Calculated properties

According to DFT (r2SCAN), CuLuOTe [P4/nmm] has a theoretical smallest direct gap of 2.089 eV.
According to AM05, α-cristobalite GeO2 [P41212] has a theoretical smallest direct gap of 3.530 eV. In experiments on GeO2 (rutile, P42/mnm), the band gap is 4.68 eV.
At the DFT (r2SCAN) level, calcium hexafluoroplumbate [R-3] shows a theoretical smallest direct gap of 4.551 eV.
According to B1WC, As2Se3 [P-3m1] has a theoretical smallest direct gap of 1.168 eV. Measurements on As2Se3 (phase not stated) find a smallest direct gap of 2.2 eV (single crystal, optical absorption and photoconduction).
According to DSH, rock-salt strontium selenide (-3.6% biaxial strain in the (001) plane) has a theoretical smallest direct gap of 4.125 eV. Experiment gives unstrained SrSe (NaCl structure, Fm-3m) a smallest direct gap of 4.47 eV (2 K, at X).
According to hybrid DFT (HSE06), GeSi₂ [P3m1] (-1.2% uniaxial strain along [0001]) has a theoretical smallest direct gap of 1.791 eV.
According to hybrid DFT (HSE06), Cd2SeTe [P-4m2] has a theoretical smallest direct gap of 1.324 eV.
At the PBEsol0 level, LiZn₂ScSe₄ (lithium zinc scandium selenide) [I-42m] shows a theoretical smallest direct gap of 3.919 eV.
According to DFT (PBEsol), Li₅BiF₈ (lithium bismuth fluoride) [C2/m] (remark: doubtful: it relaxed to a cell whose proportions differ from the given one's by over 8%) has a theoretical smallest direct gap of 4.975 eV.
At the HLE17 level, Al2PSb [Pmc21] (at 4 GPa) shows a theoretical smallest direct gap of 1.626 eV.
At the hybrid DFT (HSE06) level, Ac2SeSBr2 [P-4m2] (+1.5% biaxial strain in the (001) plane, other dimensions held) shows a theoretical smallest direct gap of 4.169 eV.
According to DSH, MgY2SiO6 [I4/m] (on the lattice of MgLa2SiO6) has a theoretical smallest direct gap of 6.509 eV.
At the rev-vdW-DF2 level, ZnBaBO₃F [P-6] (+3% biaxial strain in the (11-20) plane, other dimensions held) shows a theoretical smallest direct gap of 3.950 eV.
According to hybrid DFT (HSE06), ZnS [P3m1] (-2% biaxial strain in the (11-20) plane) has a theoretical smallest direct gap of 3.440 eV. In experiments on unstrained ZnS (zincblende, F-43m), the band gap is 3.66 eV (300 K).
According to DD-r²SCANH, gallium(III) sulfide [Pbcn] has a theoretical smallest direct gap of 1.910 eV. In the lab, Ga2S3 (Cc) shows a band gap of 3.2 eV.
At the DD-RSH-CAM level, CaSnF₆ (calcium tin fluoride) [P312] shows a theoretical smallest direct gap of 12.86 eV.
At the DFT-LDA level, tetragonal PbTiO3 [P4mm] shows a theoretical smallest direct gap of 2.739 eV.
According to TPSSh, SrHfO3 [Cmcm] (+2% biaxial strain in the (001) plane, other dimensions held) has a theoretical smallest direct gap of 4.960 eV. Experimentally, SrHfO3 (Pnma) has a band gap of 6.1 eV (film, spectroscopic ellipsometry).
According to evGW0@PBEsol, RbScO2 [P63/mmc] (at 3 GPa) has a theoretical smallest direct gap of 6.336 eV.
According to hybrid DFT (HSE06), magnesium indium oxide [R3m] has a theoretical smallest direct gap of 2.896 eV.
According to hybrid DFT (HSE06), LuMoO4Cl [P-1] (+1% biaxial strain in the (001) plane) has a theoretical smallest direct gap of 4.292 eV.
According to sX-LDA, AgIn2AsTe2 [I-4m2] has a theoretical smallest direct gap of 0.243 eV.
According to DFT-LDA, CuPt-ordered Ga₀.₅Al₀.₅As (-1.5% biaxial strain in the (0001) plane) has a theoretical smallest direct gap of 0.868 eV.
According to AK13, CuBS2 [I-42d] has a theoretical smallest direct gap of 2.426 eV. Experimentally, it has a band gap of 3.61 eV (powder, UV-Vis diffuse reflectance).